First-principles data

Al2CuCo2 (I4/mmm) by PBEsol -> V/N 12 Å^3/atom
V2SnPtSe8 (P3m1), -1% (0001) biaxial strain by rev-vdW-DF2 -> net spin moment 0.2 μB per atom
HfZr2TiO8 (Pm), +3% biaxial strain in the (001) plane by SevenNet-l3i5+D3(BJ) (machine-learned potential) -> V/N 20 Å^3/atom
Nb2NiMn2O8 (C2/c) by PBE+U -> largest atomic spin magnetic moment 4.570 μ_B
pyrite-type PtSb2 (Pa-3) by r2SCAN -> V/N 23 Å^3/atom [measured: volume 22.28 Å³/atom (diffraction)]
ordered Sn0.5Ge0.5S, 2D slab, uniaxially strained in-plane by +1.5%, normal to a shortest lattice vector, remaining dimensions unchanged by HSE06@PBE -> calculated E_g^dir 2.033 eV
Fe4DyLu (F-43m), -1.2% (001) biaxial strain by PBEsol -> crystallographic density D_x 10.83 g/cm³, mean nearest-neighbour distance 2.598 Å, shortest center-to-vertex distance in the Dy coordination polyhedron 2.886 Å, maximum first-shell bond length around dysprosium 3.034 Å, ε_zz (z normal to the (001) plane) 1.376 %
Al3Ga3As2PSb3 (P31c) by PBE -> ΔH_f -0.3 eV per atom
ordered Mg0.5Zn0.5O (P3m1), +3.6% (0001) biaxial strain by PBE -> lowest ω_opt(Γ) (< 0 if imaginary) 145.2 1/cm, mean clamped-ion dielectric constant 3.893, directionally averaged long-wavelength refractive index 1.973
ordered Ge0.5Si0.5C (Amm2) by LDA (remark: doubtful: it includes the strain energy of another functional's geometry) -> configurational energy relative to the ordered P-6m2 structure containing 0% unlike pairs -28.94 meV per atom
NbScBa2O6 (P4/mmm) by PET-OMat-S (machine-learned potential) -> V/N 15 Å^3/atom
Ge2HfZrO6 (I4mm), under 6 GPa by LDA -> calculated E_g^dir 2.125 eV